Simulation summary

crystal; space group; measured; theory; result
monoclinic Cs₃LaBi₂S₆ (cesium lanthanum bismuth sulfide); C2/m; -; r²SCAN+rVV10; "lanthanum electric field gradient (Vzz) 7.07 ×10²¹ V/m²; asymmetry parameter η of the La EFG tensor 0.02; La quadrupolar coupling constant CQ (absolute value) 35.2 MHz; frequency of the uppermost La NQR line 7.55 MHz; bismuth electric field gradient (Vzz) -1.00 ×10²¹ V/m²; asymmetry parameter η of the Bi EFG tensor 0.10"
orthorhombic Ba-Sr-Ca compound Ba₂Sr₄Ca₃; Fmmm; -; DFT (r2SCAN); "barium electric field gradient (Vzz) 1.70 ×10²¹ V/m²; asymmetry parameter η of the Ba EFG tensor 0.60; Ba quadrupolar coupling constant CQ (absolute value) 9.71 MHz; frequency of the uppermost Ba NQR line 5.14 MHz; strontium electric field gradient (Vzz) 1.66 ×10²¹ V/m²; asymmetry parameter η of the Sr EFG tensor 0.39"
Rb2NaSrCl5; Cmc21; -; r²SCAN+rVV10; "sodium electric field gradient (Vzz) 0.82 ×10²¹ V/m²; asymmetry parameter η of the Na EFG tensor 0.23; Na quadrupolar coupling constant CQ (absolute value) 2.07 MHz; frequency of the uppermost Na NQR line 1.04 MHz; strontium electric field gradient (Vzz) 3.38 ×10²¹ V/m²; asymmetry parameter η of the Sr EFG tensor 0.15"
monoclinic NiPS; P2₁/c; -; DFT (r2SCAN); "nickel electric field gradient (Vzz) -0.74 ×10²¹ V/m²; asymmetry parameter η of the Ni EFG tensor 0.42; Ni quadrupolar coupling constant CQ (absolute value) 2.91 MHz; frequency of the uppermost Ni NQR line 1.50 MHz; phosphorus electric field gradient (Vzz) 7.57 ×10²¹ V/m²; asymmetry parameter η of the P EFG tensor 0.41"
tetragonal Mg-Ru-Sn compound MgRu₄Sn₃; I4/mmm; -; DFT (r2SCAN); "magnesium electric field gradient (Vzz) -0.13 ×10²¹ V/m²; asymmetry parameter η of the Mg EFG tensor 0.00; Mg quadrupolar coupling constant CQ (absolute value) 0.636 MHz; frequency of the uppermost Mg NQR line 0.191 MHz; ruthenium electric field gradient (Vzz) 1.76 ×10²¹ V/m²; asymmetry parameter η of the Ru EFG tensor 0.64"
tetragonal Nb₂Ru₅GaB₂ (niobium ruthenium gallium boride); P4/mbm; -; DFT (r2SCAN); "niobium electric field gradient (Vzz) 4.07 ×10²¹ V/m²; asymmetry parameter η of the Nb EFG tensor 0.07; Nb quadrupolar coupling constant CQ (absolute value) 31.5 MHz; frequency of the uppermost Nb NQR line 5.25 MHz; gallium electric field gradient (Vzz) 2.95 ×10²¹ V/m²; asymmetry parameter η of the Ga EFG tensor 0.00"
Ca2Au5Zn4; Immm; -; DFT (r2SCAN); "calcium electric field gradient (Vzz) 1.26 ×10²¹ V/m²; asymmetry parameter η of the Ca EFG tensor 0.42; Ca quadrupolar coupling constant CQ (absolute value) 1.24 MHz; frequency of the uppermost Ca NQR line 0.261 MHz; zinc electric field gradient (Vzz) -5.15 ×10²¹ V/m²; asymmetry parameter η of the Zn EFG tensor 0.18"
orthorhombic Ra(OH)Br; Pnma; -; DFT (r2SCAN); "hydrogen electric field gradient (Vzz) 4.62 ×10²¹ V/m²; asymmetry parameter η of the H EFG tensor 0.00; H quadrupolar coupling constant CQ (absolute value) 0.319 MHz; frequency of the uppermost H NQR line 0.240 MHz; bromine electric field gradient (Vzz) -2.62 ×10²¹ V/m²; asymmetry parameter η of the Br EFG tensor 0.96"
Rb2SrP2O7; C2/c; -; DFT (r2SCAN); "rubidium electric field gradient (Vzz) -3.62 ×10²¹ V/m²; asymmetry parameter η of the Rb EFG tensor 0.21; Rb quadrupolar coupling constant CQ (absolute value) 11.7 MHz; frequency of the uppermost Rb NQR line 5.89 MHz; strontium electric field gradient (Vzz) -2.33 ×10²¹ V/m²; asymmetry parameter η of the Sr EFG tensor 0.96"
C28H28N2O4; P-1; -; r²SCAN+rVV10; "nitrogen electric field gradient (Vzz) 9.68 ×10²¹ V/m²; asymmetry parameter η of the N EFG tensor 0.89; N quadrupolar coupling constant CQ (absolute value) 4.79 MHz; frequency of the uppermost N NQR line 4.65 MHz"
SrCuAuSn2; I-4m2; -; DFT (r2SCAN); "strontium electric field gradient (Vzz) 0.12 ×10²¹ V/m²; asymmetry parameter η of the Sr EFG tensor 0.00; Sr quadrupolar coupling constant CQ (absolute value) 0.918 MHz; frequency of the uppermost Sr NQR line 0.153 MHz; copper electric field gradient (Vzz) -0.91 ×10²¹ V/m²; asymmetry parameter η of the Cu EFG tensor 0.00"
La2ScGe2; Immm; -; DFT (r2SCAN); "lanthanum electric field gradient (Vzz) -4.34 ×10²¹ V/m²; asymmetry parameter η of the La EFG tensor 0.05; La quadrupolar coupling constant CQ (absolute value) 21.6 MHz; frequency of the uppermost La NQR line 4.64 MHz; scandium electric field gradient (Vzz) 3.48 ×10²¹ V/m²; asymmetry parameter η of the Sc EFG tensor 0.27"
VO2Te; C2/m; -; r²SCAN+U; "vanadium electric field gradient (Vzz) -5.08 ×10²¹ V/m²; asymmetry parameter η of the V EFG tensor 0.32; V quadrupolar coupling constant CQ (absolute value) 6.39 MHz; frequency of the uppermost V NQR line 1.36 MHz; oxygen electric field gradient (Vzz) 5.24 ×10²¹ V/m²; asymmetry parameter η of the O EFG tensor 0.03"
monoclinic Rb₂Cu₄Cm₄S₉; C2/m; -; DFT (r2SCAN); "rubidium electric field gradient (Vzz) -3.18 ×10²¹ V/m²; asymmetry parameter η of the Rb EFG tensor 0.68; Rb quadrupolar coupling constant CQ (absolute value) 10.3 MHz; frequency of the uppermost Rb NQR line 5.50 MHz"
NbPdCu; P-6m2; -; DFT (r2SCAN); "niobium electric field gradient (Vzz) 2.84 ×10²¹ V/m²; asymmetry parameter η of the Nb EFG tensor 0.00; Nb quadrupolar coupling constant CQ (absolute value) 22.0 MHz; frequency of the uppermost Nb NQR line 3.66 MHz; palladium electric field gradient (Vzz) 0.14 ×10²¹ V/m²; asymmetry parameter η of the Pd EFG tensor 0.00"
BaNiAgP; P4/nmm; -; DFT (r2SCAN); "barium electric field gradient (Vzz) -11.1 ×10²¹ V/m²; asymmetry parameter η of the Ba EFG tensor 0.00; Ba quadrupolar coupling constant CQ (absolute value) 63.3 MHz; frequency of the uppermost Ba NQR line 31.6 MHz; nickel electric field gradient (Vzz) 0.93 ×10²¹ V/m²; asymmetry parameter η of the Ni EFG tensor 0.00"
TlNi2Se2; I4/mmm; -; DFT (r2SCAN); "selenium electric field gradient (Vzz) -7.49 ×10²¹ V/m²; asymmetry parameter η of the Se EFG tensor 0.00"
Ca2VO4Cl; Pbcm; -; DFT (r2SCAN); "vanadium electric field gradient (Vzz) 4.13 ×10²¹ V/m²; asymmetry parameter η of the V EFG tensor 0.02; V quadrupolar coupling constant CQ (absolute value) 5.20 MHz; frequency of the uppermost V NQR line 1.11 MHz; chlorine electric field gradient (Vzz) -4.45 ×10²¹ V/m²; asymmetry parameter η of the Cl EFG tensor 0.27"
alpha-V₂O₅; Pmmn; field gradient asymmetry = 0.04 (for V, by nuclear magnetic resonance, on a single crystal), quadrupole coupling = 0.805 MHz (for V, for ⁵¹V, by nuclear magnetic resonance, on a single crystal); r²SCAN+rVV10; "vanadium electric field gradient (Vzz) 0.94 ×10²¹ V/m²; asymmetry parameter η of the V EFG tensor 0.10; V quadrupolar coupling constant CQ (absolute value) 1.19 MHz; frequency of the uppermost V NQR line 0.254 MHz"
monoclinic C₈H₂₀Cl₃NPd; C2/m; -; r²SCAN+rVV10; "nitrogen electric field gradient (Vzz) 0.28 ×10²¹ V/m²; asymmetry parameter η of the N EFG tensor 0.87; N quadrupolar coupling constant CQ (absolute value) 0.137 MHz; frequency of the uppermost N NQR line 0.133 MHz"
BiMo6Se8; R-3; -; DFT (r2SCAN); "bismuth electric field gradient (Vzz) 5.25 ×10²¹ V/m²; asymmetry parameter η of the Bi EFG tensor 0.00; Bi quadrupolar coupling constant CQ (absolute value) 53.6 MHz; frequency of the uppermost Bi NQR line 8.93 MHz; molybdenum electric field gradient (Vzz) -2.81 ×10²¹ V/m²; asymmetry parameter η of the Mo EFG tensor 0.85"
orthorhombic Y-Hf-Rh compound YHfRh; Pnma; -; DFT (r2SCAN); "yttrium electric field gradient (Vzz) -2.59 ×10²¹ V/m²; asymmetry parameter η of the Y EFG tensor 0.06; hafnium electric field gradient (Vzz) 10.0 ×10²¹ V/m²; asymmetry parameter η of the Hf EFG tensor 0.17; Hf quadrupolar coupling constant CQ (absolute value) 817 MHz; frequency of the uppermost Hf NQR line 175 MHz"
rhombohedral Ga₃O₃N; R3̄m; -; DFT (r2SCAN); "oxygen electric field gradient (Vzz) 5.89 ×10²¹ V/m²; asymmetry parameter η of the O EFG tensor 0.34; O quadrupolar coupling constant CQ (absolute value) 3.65 MHz; frequency of the uppermost O NQR line 1.07 MHz; nitrogen electric field gradient (Vzz) 2.69 ×10²¹ V/m²; asymmetry parameter η of the N EFG tensor 0.00"
monoclinic Y₄PS₂; C2/m; -; DFT (r2SCAN); "phosphorus electric field gradient (Vzz) -2.08 ×10²¹ V/m²; asymmetry parameter η of the P EFG tensor 0.69; sulfur electric field gradient (Vzz) -1.06 ×10²¹ V/m²; asymmetry parameter η of the S EFG tensor 0.09; S quadrupolar coupling constant CQ (absolute value) 1.78 MHz; frequency of the uppermost S NQR line 0.891 MHz"